Simulation summary

[PBE+D3(BJ)] SnReS4 [P-6m2], +1.5% uniaxial strain along [1-100]: unit cell dimension a = 3.444 Å, c lattice constant = 11.64 Å, ρ_calc = 6.084 g/cc, mean NN distance = 2.494 Å, shortest Sn–neighbor distance in the first coordination shell = 2.566 Å, longest Sn bond length in the first coordination shell = 2.576 Å
[DFT (PBEsol)] iridarsenite (IrAs2) [P21/c]: unit cell dimension a = 6.066 Å, b = 6.083 Å, c lattice constant = 6.177 Å, ρ_calc = 10.84 g/cc, mean NN distance = 2.441 Å, angle β between the conventional lattice vectors a and c = 113.2 degrees; vs observed: a = 6.055, b = 6.072, c = 6.159 Å (powder, on the paper's own axes), density = 10.83 g/cm³ (arsenopyrite, 298 K)
[DFT (PBEsol)] Ni5CoFe6 [P4/mmm], +3% isotropic strain within the (001) plane: unit cell dimension a = 3.609 Å, c lattice constant = 10.16 Å, ρ_calc = 8.628 g/cc, mean NN distance = 2.470 Å, shortest Fe–neighbor distance in the first coordination shell = 2.460 Å, longest Fe bond length in the first coordination shell = 2.552 Å
[DFT (r2SCAN)] SnNbCa2O6 [I4/m]: unit cell dimension a = 5.610 Å, c lattice constant = 8.086 Å, ρ_calc = 5.061 g/cc, mean NN distance = 2.112 Å, shortest Nb–neighbor distance in the first coordination shell = 1.969 Å, longest Nb bond length in the first coordination shell = 2.059 Å
[DFT (PBEsol)] HfZrNi2Al2 [Amm2], -2% biaxial strain in the (001) plane: unit cell dimension a = 6.723 Å, b = 11.59 Å, c lattice constant = 6.945 Å, ρ_calc = 8.120 g/cc, mean NN distance = 2.517 Å, shortest Zr–neighbor distance in the first coordination shell = 2.628 Å
[DFT (PBEsol)] AlLaO3 [Imma], at 3 GPa: unit cell dimension a = 5.313 Å, b = 7.502 Å, c lattice constant = 5.335 Å, ρ_calc = 6.681 g/cc, mean NN distance = 2.001 Å, shortest Al–neighbor distance in the first coordination shell = 1.888 Å; vs observed: AlLaO3 (perovskite, R-3c) at ambient pressure: density = 6.532 g/cm³ (from unit-cell volume)
[DFT (PBE)] Y6TaNbO14 [C2/m], -1.5% biaxial strain in the (010) plane: unit cell dimension a = 10.38 Å, b = 7.545 Å, c lattice constant = 7.396 Å, ρ_calc = 5.913 g/cc, mean NN distance = 2.098 Å, shortest Y–neighbor distance in the first coordination shell = 2.207 Å
[DFT (PBE)] WSnO5 [Pm], at 16 GPa: unit cell dimension a = 3.658 Å, b = 3.712 Å, c lattice constant = 6.339 Å, ρ_calc = 7.382 g/cc, mean NN distance = 1.892 Å, shortest O–neighbor distance in the first coordination shell = 1.795 Å
[DFT (PBEsol)] InAlO3 [R32], +0.5% biaxial strain in the (0001) plane: unit cell dimension a = 5.215 Å, c lattice constant = 13.53 Å, ρ_calc = 5.933 g/cc, mean NN distance = 1.975 Å, shortest In–neighbor distance in the first coordination shell = 2.082 Å, longest In bond length in the first coordination shell = 2.290 Å
[DFT (PBE)] MnCdTe2 [P-3m1]: unit cell dimension a = 4.241 Å, c lattice constant = 6.890 Å, ρ_calc = 6.538 g/cc, mean NN distance = 2.958 Å, closest interatomic contact involving cadmium = 3.072 Å
[DFT (PBEsol)] NbPF [Cmmm]: unit cell dimension a = 7.689 Å, b = 9.213 Å, c lattice constant = 2.700 Å, ρ_calc = 4.962 g/cc, mean NN distance = 2.271 Å
[DFT (PBE)] Ag4SSe [Amm2]: unit cell dimension a = 7.917 Å, b = 4.651 Å, c lattice constant = 7.712 Å, ρ_calc = 6.345 g/cc, mean NN distance = 2.482 Å; vs observed: Ag4SSe (aguilarite, P21/c): density = 7.586 g/cm³ (298 K)
[DFT (r2SCAN)] Cd3S2Se [P-3m1]: unit cell dimension a = 3.911 Å, c lattice constant = 9.581 Å, ρ_calc = 6.284 g/cc, mean NN distance = 2.754 Å
[DFT (PBEsol)] Ru2Ni [P63/mmc]: unit cell dimension a = 2.655 Å, c lattice constant = 12.30 Å, ρ_calc = 11.54 g/cc, mean NN distance = 2.551 Å
[DFT (PBE)] M'-TaYO4 [P2/c], -1% [010] uniaxial strain: unit cell dimension a = 5.159 Å, b = 5.484 Å, c lattice constant = 5.348 Å, ρ_calc = 7.378 g/cc, mean NN distance = 1.992 Å, shortest O–neighbor distance in the first coordination shell = 1.885 Å; vs observed: TaYO4 (M' monoclinic, P2/c): density = 7.55 g/cm³ (lightly doped phosphor); TaYO4 (P2/c): a = 5.109, c = 5.296 Å (powder, synchrotron X-ray diffraction, on the paper's own axes)
[DFT (PBE)] YNiAl4 [Cmcm]: unit cell dimension a = 4.062 Å, b = 15.40 Å, c lattice constant = 6.630 Å